First-principles data

EuInAlGe2 (P3m1) by HSE → calculated bandgap energy 0.00 eV
chalcopyrite-type zinc tin phosphide by LAK (remark: doubtful: it includes the strain energy of another functional's geometry) → formation energy from the elements -0.30 eV per atom; vs measured: formation enthalpy -86.6 kJ/mol
P (R-3m) by vdW-DF-cx → mean atomic volume 23.5 Å^3/atom; vs measured: P (Cmce): volume 19.03 Å³/atom (293 K, diffraction)
Al3InP2As2 (Pmm2) by r²SCAN (remark: without LO-TO splitting) → highest optical phonon frequency at Γ 433 1/cm
Fe3CoNi2 (Pmmm) by GGA-PBEsol → calculated bandgap energy 0.00 eV
TiTa2V3N6 (P3m1), on the lattice of TiTa2Nb3N6 by r²SCAN → density of states within about 0.4 eV of the Fermi energy 0.233 states/eV per atom, spin polarization around the Fermi energy -26.42 %, max. atomic spin moment ms 0.585 μB
Hf3Te2 (I4/mmm), +0.75% biaxial strain in the (001) plane by HSE06+D3(BJ) (remark: without LO-TO splitting) → highest optical phonon frequency at Γ 181 1/cm
In6AsP2Sb3 (C2/m) by GGA-PBEsol → mean atomic volume 24.2 Å^3/atom